Task: estimate the rSCAN result for monoclinic InAl₃O₆ (Pm).
Answer: orientationally averaged effective hole mass (harmonic average) 2.985 m_e

Task: estimate the LDA result for wurtzite GaAs (-2.25% [112̄0] uniaxial strain, lateral dimensions fixed) (remark: without LO-TO splitting).
Answer: highest optical phonon frequency at Γ 283 cm^-1
In the lab, GaAs (P63mc) shows a highest zone-centre phonon of 267 cm⁻¹ (nanostructure, Raman scattering at room temperature).

Task: estimate the GW (G0W0 from PBE) result for cubic LiNbO₃ (Pm3̄m).
Answer: computed minimum vertical band gap 3.567 eV
As measured, LiNbO3 (R3c) has a smallest direct gap of 4.0 eV (single crystal, 298 K, direct transition).

Q: What does LDA give for zinc-blende GaN (F4̄3m)?
A: The computed bandgap is 1.78 eV.
Experimentally, it has a band gap of 3.23 eV (zincblende, direct, modulated photoreflectance).

Q: What does GGA-PBE give for rhombohedral NaLiNb₂O₆ (R3) (applied [0001]–[112̄0] shear of +3%)?
A: The E_strained − E_unstrained is 0.690 meV/atom and the shearing stress is 0.595 GPa.

Task: estimate the GGA-PBEsol result for beta-quartz GeO₂.
Answer: ρ 3.522 g/cc, mean NN distance 1.738 Å, cell parameter a 5.382 Å, unit-cell edge length c 5.899 Å and mean bond length between the Ge site and its 4 nearest neighbours 1.738 Å
Experiment gives GeO2 (amorphous) a density of 3.64 g/cm³.

Q: What does r²SCAN give for Cd4InGaO6 (P2/m)?
A: The V/N is 13.1 A^3/atom.

Q: What does GGA-PBEsol give for orthorhombic KNaTaNbO₆ (Pmmm) (under biaxial strain of -2.4% in the (100) plane, other dimensions fixed)?
A: The computed minimum vertical band gap is 1.966 eV.

Q: What does PBE+D3(BJ) give for 1T-NiTe₂ (-1.5% (101̄0) biaxial strain)?
A: The DOS within ~0.2 eV of EF is 0.522 states/eV per atom, the avg. Fermi velocity vF is 6.254 10⁵ m/s, the E_strained − E_unstrained is 3.878 meV/atom and the ⟨σ∥⟩ (tension positive) is -1.920 GPa.

Q: What does GGA-PBEsol give for a sheet of Ga₄SeS₃ (uniaxial strain of +1.6% in the sheet plane, transverse to the shortest primitive vector)?
A: The electron effective mass m* is 0.19 m_e.

Task: estimate the GGA-PBE result for MnCoSb (F-43m).
Answer: cell parameter a 11.62 Å

Task: estimate the PET-OMat-S+D3(BJ) (machine-learned potential) result for YSc2N3 (C2/m).
Answer: lowest optical phonon frequency at Γ (imaginary shown as negative) 145.2 cm^-1

Q: What does PET-OMat-S (machine-learned potential) give for tetragonal Ni₁₂LiAl₃ (P4/mmm)?
A: The elastic stiffness c44 is 119.7 GPa, the Poisson's ratio (Voigt–Reuss–Hill average) is 0.309, the longitudinal wave speed cL in a polycrystal is 6.050 km/s, the S-wave velocity of the polycrystalline material is 3.178 km/s and the θD from elastic constants is 474.1 K.

Task: estimate the LDA result for PbHgSe2 (P4/mmm) (at 1.5 GPa).
Answer: V/N 24.2 A^3/atom

Q: What does PBE+D3(BJ) give for CdSnO2 (I4mm)?
A: The V/N is 18.4 A^3/atom.

Q: What does GGA-PBE give for orthorhombic Ag₃CuIn₈ (C222) (-2.4% [100] uniaxial strain)?
A: The V/N is 22.5 A^3/atom.

Q: What does PET-OMAD-S (machine-learned potential) give for hexagonal K3Bi (P63/mmc)?
A: The modulus of rigidity (Hill average) is 6.23 GPa, the Young's modulus (Voigt–Reuss–Hill average) is 15.61 GPa, the elastic stiffness c11 is 21.10 GPa, the elastic stiffness c12 is 8.52 GPa, the elastic stiffness c13 is 3.00 GPa and the elastic stiffness c33 is 23.49 GPa.

Q: What does GGA-PBE give for a sheet of HfTe₂ (biaxial in-plane strain ε = +2%)?
A: The mean NN distance is 2.916 Å, the out-of-plane distance between the outermost atoms is 3.464 Å, the shortest center-to-vertex distance in the Hf coordination polyhedron is 2.916 Å and the first-shell Hf bond distance (max.) is 2.916 Å.

Q: What does revPBE give for orthorhombic perovskite KNbO₃ (+1% (100) biaxial strain)?
A: The computed bandgap is 2.14 eV.

Q: What does PET-MAD-S 1.6 (machine-learned potential) give for monoclinic PbSnSTe (C2/m) (-0.5% [010] uniaxial strain)?
A: The E_strained − E_unstrained is 0.106 meV/atom and the applied uniaxial stress (σ > 0 for tension) is -0.231 GPa.

Q: What does HSE give for triclinic In₂GaAlN₄ (P1) (P1 ordering, 56% unlike pairs)?
A: The computed bandgap is 1.66 eV.

Q: What does HSE06@PBE give for trigonal Ga₅AlN₆ (P31m) (+1.5% (0001) biaxial strain)?
A: The computed bandgap is 3.37 eV.

Task: estimate the LDA result for TaNbN2 (Pmm2).
Answer: V/N 10.5 A^3/atom

Q: What does PET-OMat-S (machine-learned potential) give for CsCl-type SiRu (Pm-3m) (-0.8% biaxial strain in the (001) plane)?
A: The E_strained − E_unstrained is 2.868 meV/atom and the ⟨σ∥⟩ (tension positive) is -4.555 GPa.

Q: What does PBE+D3(BJ) give for ScGaSe2Te (R3m)?
A: The cell parameter a is 3.885 Å, the unit-cell edge length c is 27.81 Å, the ρ is 5.486 g/cc and the mean NN distance is 2.676 Å.

Q: What does SevenNet-0 (machine-learned potential) give for rhombohedral B₂NP (R3m) (+2% (0001) biaxial strain) (remark: without LO-TO splitting)?
A: The highest optical phonon frequency at Γ is 912 cm^-1.

Q: What does PET-OMat-S (machine-learned potential) give for AgF (Pm-3m) (-2% biaxial strain in the (001) plane)?
A: The V/N is 13.6 A^3/atom.
In the lab, unstrained AgF (Fm-3m) shows a volume of 14.89 Å³/atom (diffraction).

Task: estimate the GGA-PBEsol result for cubic NbMo (Pm3̄m).
Answer: DOS within ~0.2 eV of EF 0.580 states/eV per atom

Task: estimate the LDA result for GeGa2Te4 (I-4m2) (remark: doubtful: it includes the strain energy of another functional's geometry).
Answer: ΔEf -0.07 eV/atom

Q: What does r²SCAN give for a sheet of SnO (biaxial in-plane strain ε = +1.2%)?
A: The E_strained − E_unstrained is 2.742 meV/atom and the average in-plane stress (tensile positive) is 1.001 N/m.

Q: What does LDA give for trigonal HfSn₃S₂Se₆ (P3m1)?
A: The computed minimum vertical band gap is 0.775 eV.

Q: What does r²SCAN give for hexagonal ScV₃As₅ (P6̄2m)?
A: The total magnetic moment per atom is 0.39 μB/atom.